{"formula": "silicon carbide(11-20) surface", "sg": "P-6m2", "case": "t_film = 10.8 Å", "lab value": "bulk SiC (cubic, F-43m): smallest direct gap 6.0 eV (300 K)", "xc": "GGA-PBE", "theoretical minimum direct band gap [eV]": 1.123}
{"formula": "MgZnO2", "sg": "P4/mmm", "case": "(110) surface, 6.4 Å film", "lab value": "MgZnO2 (alloy, P63mc): band gap 4.5 eV (film)", "xc": "HSE06@PBE", "theoretical minimum direct band gap [eV]": 4.223}
{"formula": "GaAl2P3(11-20) surface", "sg": "P3m1", "case": "t_film = 3.9 Å", "xc": "PBE0@PBE", "theoretical minimum direct band gap [eV]": 3.679}
{"formula": "zinc germanate(110) surface", "sg": "I-42d", "case": "t_film = 12.6 Å", "lab value": "bulk Zn2GeO4 (R-3): band gap 4.9 eV (300 K)", "xc": "HSE06@PBE", "theoretical minimum direct band gap [eV]": 3.915}
{"formula": "aluminum nitride", "lab value": "band gap 6.02 eV (wurtzite, 298 K)", "xc": "HSE06@PBE", "theoretical minimum direct band gap [eV]": 5.388}
{"formula": "InGa4P5", "sg": "R3m", "xc": "LAK", "theoretical minimum direct band gap [eV]": 1.952}
{"formula": "strontium sulfide", "case": "(001)-oriented slab, slab thickness of about 12 Å", "xc": "PBE0@PBE", "theoretical minimum direct band gap [eV]": 4.340}
{"formula": "HfTiSe4", "sg": "P21/m", "xc": "HSE", "theoretical minimum direct band gap [eV]": 1.151}